ScLiSTe (space group R-3m) by DFT-LDA → electron effective mass m* 1.86 m₀
As2KNaZn2 (space group No. 164) by GGA-PBEsol → stiffness matrix element C13 11.53 GPa, stiffness matrix element C33 38.27 GPa, stiffness matrix element C44 15.78 GPa, Poisson's ratio (Voigt–Reuss–Hill average) 0.222, polycrystalline longitudinal sound velocity 4.222 km s⁻¹, v_t (polycrystal) 2.523 km s⁻¹
BPtRh2Y (space group No. 123) by PET-OMat-S (machine-learned potential) → V/N 15.2 A^3/atom
Cd5SeTe4 (space group R3m), -2% biaxial strain in the (0001) plane by r2SCAN0 → theoretical direct band gap 2.079 eV, energy difference ΔE with respect to the unstrained lattice 6.722 meV atom⁻¹, direction-averaged in-plane stress σ_ip (positive for tension) -1.632 GPa; vs experimental value: unstrained Cd5SeTe4 (alloy, F-43m): band gap 1.43 eV (photoluminescence)
Te4Ti3 (space group No. 166) by r²SCAN (remark: doubtful: it includes the strain energy of another functional's geometry) → ΔH_f -0.69 eV atom⁻¹
GaO3Si (space group No. 162) by DFT-LDA (remark: doubtful: it includes the strain energy of another functional's geometry) → ΔH_f -2.68 eV atom⁻¹
Al2Hf2Ni3Zn (space group No. 115) by GGA-PBEsol → density of electronic states g(E) within roughly 0.2 eV on either side of the Fermi level 0.476 states/eV per atom, Voigt–Reuss–Hill shear modulus 49.40 GPa, modulus of elasticity (Hill average) 134.3 GPa, stiffness matrix element C11 223.0 GPa, stiffness matrix element C12 120.9 GPa, stiffness matrix element C13 135.2 GPa
CdF2I2Rb2 (space group No. 139) by CAM-B3LYP → theoretical direct band gap 6.479 eV
Al3Ru2 (space group No. 164) by PBEsol+DMFT → largest screened d-shell local moment in the paramagnetic phase 0.066 μ_B, largest instantaneous d-shell magnetic moment 1.382 μ_B, mass enhancement m*/m 1.128
Ga2STe (space group No. 186) by rVV10 → V/N 27.0 A^3/atom
Al8CoFeHf2 (space group No. 139) by r²SCAN → density of electronic states g(E) within roughly 0.4 eV on either side of the Fermi level 0.323 states/eV per atom, spin polarization around the Fermi energy 11.66 %, maximum site-projected spin moment 1.260 μ_B
AlMo3Zr2 (space group No. 166) by r²SCAN → room-temperature resistivity 25.8 micro-ohm cm
BaOPoZn (space group No. 186) by GGA-PBEsol → bulk modulus B_0 44 GPa
BCIn2Ir2Ni4 (space group No. 139) by HSE → V/N 12.4 A^3/atom
AgBa4Zn (space group No. 123) by optPBE-vdW → ΔH_f -0.21 eV atom⁻¹
Al2Ga4As3Sb3 (space group P3m1) by PET-OMat-S+D3(BJ) (machine-learned potential) → Voigt–Reuss–Hill shear modulus 32.30 GPa, modulus of elasticity (Hill average) 81.86 GPa, stiffness matrix element C11 107.6 GPa, stiffness matrix element C12 36.92 GPa, stiffness matrix element C13 30.45 GPa, stiffness matrix element C33 116.4 GPa
Hf2Mn3Ga (space group R-3m) by HSE → theoretical E_g 0.00 eV
ClCsO3 (space group No. 160), with the lattice vectors of CsO3Br by HSE → theoretical E_g 7.34 eV
GeN (space group Pnnm) by DFT-LDA → V/N 14.4 A^3/atom
CoNiRh2 (space group No. 119) by SevenNet-l3i5 (machine-learned potential) → stiffness matrix element C44 118.4 GPa, Poisson's ratio (Voigt–Reuss–Hill average) 0.376, polycrystalline longitudinal sound velocity 5.772 km s⁻¹, v_t (polycrystal) 2.575 km s⁻¹, θ_D from elastic constants 370.6 K
As2Se3 (space group C2/m), +3% uniaxial strain along [100] by rVV10 → lowest zone-center optical phonon frequency (negative if imaginary) 45.42 cm^-1
MgCd3S4 (space group P-43m) by GGA-PBEsol → static k value 8.8
AgAuNi2 (space group No. 225), with the lattice vectors of Ni2AuSn by HSE → magnetic moment 0.40 μ_B/atom
CsRbTe (space group No. 216) by HSE → electron effective mass m* 0.32 m₀